r²SCAN+rVV10 gives triclinic In₂Al₃GaAs₄Sb₂ (P1, #1) an E_form of -0.39 eV/atom. BEEF-vdW predicts that a (010)-oriented surface of orthorhombic TaCo₂B₄ (Immm, #71) (7.8-Å-thick slab) (remark: doubtful: it includes the strain energy of another functional's geometry) has a γ_surf of 3.60 J/m2. r²SCAN gives Bi4MoWO12 (C2) a calculated VBM–CBM gap of 2.26 eV. Measurements on Bi4MoWO12 (alloy, Pca21) find a band gap of 2.59 eV (diffuse reflectance). GGA-PBEsol predicts that a (11-20)-oriented surface of rhombohedral RuCo₂Ni (R3m, #160) (3.8-Å-thick slab) has a net spin moment of 1.08 μB/atom. HSE06 gives a neutral vacancy on the Ir sublattice in orthorhombic Mg₆Ir (Cmcm, #63) (42-atom simulation cell) an electronic DOS in a window of about ±0.4 eV centered on the Fermi energy of 0.360 states/eV per atom. LDA gives Cd substituting for Zr in rock-salt ZrC (Fm-3m) (1 in 16) (remark: doubtful: it includes the strain energy of another functional's geometry) a substitution energy of 7.12 eV. GGA-PBEsol predicts that MgZrRhGa (F-43m) has an electronic DOS in a window of about ±0.4 eV centered on the Fermi energy of 0.433 states/eV per atom. r²SCAN gives In substituting for Ga (site 2 of 2) in D022 HfGa₃ (I4/mmm, #139) (substituted fraction x = 1/27) a cell length a of 3.869 Å, a c lattice constant of 9.078 Å, an average nearest-neighbor distance at the 12-coordinate dopant site of 2.949 Å and a per-atom volume change ΔV/V0 of 1.186 %. HSE06 predicts that a (001)-oriented surface of tetragonal Ir₅Rh₄ (I4/mmm, #139) (3.8-Å-thick slab) has a workfunction of 5.41 eV. MACE-MPA-0 (machine-learned potential) predicts that tetragonal Nb₄VGa₃ (I4/mcm, #140) has a volume per atom of 16.3 Å^3/atom. HSE06 gives a (110)-oriented surface of cubic AgCuSn (F-43m, #216) (6.4-Å-thick slab) (remark: doubtful: it includes the strain energy of another functional's geometry) a γ_surf of 0.79 J/m2. r²SCAN predicts that the (010) surface of Co2Ag3Al3 (Cm) (4.3 Å film) has an electronic DOS in a window of about ±0.2 eV centered on the Fermi energy of 0.368 states/eV per atom, a spin polarisation near the Fermi level of -15.05 % and a maximum spin magnetic moment on a single atom of 1.985 μB. GGA-PBEsol gives a slab model of the (11-20) surface of Y₂PtTe (thickness t ≈ 10 Å (ordered-cell indices), Sn substitution at the outermost Pt sites) a mean nearest-neighbour (NN) spacing of 2.850 Å, a geometric thickness (center to center of the outermost atoms) of 8.882 Å and a first-neighbor distance from a substitutional site to the film's host atoms of 3.050 Å. PET-OMat-S (machine-learned potential) predicts that monoclinic ZnGa₄Al₅ (P2/m, #10) has a bulk modulus B0 of 52 GPa. r²SCAN gives monoclinic Zn₃Al₂Sn₃N₈ (Pm, #6) an electronic DOS in a window of about ±0.4 eV centered on the Fermi energy of 0.102 states/eV per atom. PET-OMat-S (machine-learned potential) gives monoclinic Co₂PdNi₃ (C2/m, #12) a minimum optical phonon frequency ω_min at the Γ point (imaginary modes negative) of 112.5 cm⁻¹. r²SCAN predicts that La substituting for Sr (site 1 of 2) in tetragonal Sr₂CuO₂ClBr (I4mm, #107) (substituted fraction x = 1/10) (remark: doubtful) has a substitution energy of -1.66 eV. r²SCAN+rVV10 predicts that a (110)-oriented surface of cubic PdAuIn₂ (Fm-3m, #225) (9.4-Å-thick slab) (remark: doubtful) has an electronic DOS in a window of about ±0.2 eV centered on the Fermi energy of 0.372 states/eV per atom. r²SCAN gives Cl substituting for O in rhombohedral Cs₃MoO₃F₃ (R3, #146) (substituted fraction x = 1/9) a calculated largest Eg near the Fermi energy of 2.887 eV and a calculated electronic gap between occupied and empty levels of 1.283 eV. r²SCAN predicts that a (110)-oriented surface of tetragonal Hf₅NbRh₄ (P4/mmm, #123) (7.0-Å-thick slab) (remark: doubtful) has an electronic DOS in a window of about ±0.2 eV centered on the Fermi energy of 0.861 states/eV per atom. r²SCAN gives tetragonal TaAg₄ (I4/m, #87) a cell length a of 6.384 Å, a c lattice constant of 4.197 Å, a ρ of 11.89 g/cm³, a mean nearest-neighbour (NN) spacing of 2.842 Å and an average distance d_avg from Ag to the 12 nearest atoms of 2.895 Å. HSE06+D3(BJ) gives a neutral vacancy on the Cl sublattice in trigonal vanadium(III) chloride (VCl₃) (P-31m, #162) (V-rich limit, 24-atom supercell) (remark: doubtful: it includes the strain energy of another functional's geometry) a formation energy E_f of 0.79 eV. HSE06 gives Ni substituting for B in orthorhombic Ca₂BN₂F (Pnma, #62) (substituted fraction x = 1/8) a cell length a of 9.196 Å, a lattice parameter b of 3.659 Å, a c lattice constant of 10.12 Å, an average nearest-neighbor distance at the 2-coordinate dopant site of 1.659 Å and a per-atom volume change ΔV/V0 of 1.667 %. r²SCAN gives a (11-20)-oriented surface of rhombohedral BaSr₂Cu (R-3m, #166) (6.5-Å-thick slab) an electronic DOS in a window of about ±0.2 eV centered on the Fermi energy of 1.410 states/eV per atom. SCAN+rVV10 predicts that O substituting for Si (site 2 of 3) in BaSi2 (Pnma) (1 in 16) has a calculated largest Eg near the Fermi energy of 0.773 eV and a calculated electronic gap between occupied and empty levels of 0.000 eV. Experiment gives undoped BaSi2 (orthorhombic BaSi2 type, Pnma) a band gap of 1.3 eV (300 K, indirect). r²SCAN+SOC predicts that triclinic ZrTi₃Ta₆Si₈ (P1, #1) has an electronic DOS in a window of about ±0.4 eV centered on the Fermi energy of 0.389 states/eV per atom. HISS gives a (100)-oriented surface of tetragonal ScAsS (P4/nmm, #129) (10.9-Å-thick slab) an E_vac − E_VBM of 5.32 eV. LDA gives a neutral vacancy on the Cl sublattice in a sheet of AgBrCl (36-atom simulation cell) (remark: doubtful) a workfunction of 6.55 eV. r²SCAN+SOC gives a (100)-oriented surface of tetragonal SrRh₂As₂ (I4/mmm, #139) (8.1-Å-thick slab) (remark: doubtful: it includes the strain energy of another functional's geometry) a γ_surf of 0.90 J/m2. B1WC predicts that Se substituting for Cl in tetragonal Ag₂ZnCl₄ (I-4, #82) (with 12.5% selenium) has a M_tot per cell of 1 μB. r²SCAN gives a (10-11)-oriented surface of trigonal Cu₂SnP₂ (P-3m1, #164) (5.9-Å-thick slab) an electronic DOS in a window of about ±0.2 eV centered on the Fermi energy of 0.515 states/eV per atom. HSE06 gives a (010)-oriented surface of monoclinic Cu₂ZnSiS₃Se (Cm, #8) (7.4-Å-thick slab) an E_vac − E_VBM of 6.44 eV.